DFT (PBE) predicts that zinc-blende boron phosphide has a volume per atom of 12 Å^3/atom. As measured, it has a volume of 11.68 Å³/atom (diffraction). DFT (PBEsol) predicts that barium tin zirconium oxide (BaSnZr2O6) in No. 123 (pressurized to 4 GPa) has a volume per atom of 14 Å^3/atom. DFT (PBE) gives ordered Zr0.5Ti0.5N in No. 166 ((0001) plane strained biaxially by +0.8%) a volume per atom of 11 Å^3/atom. DFT-LDA predicts that tungsten tin sulfide (W2SnS6) in No. 156 has a volume per atom of 18 Å^3/atom.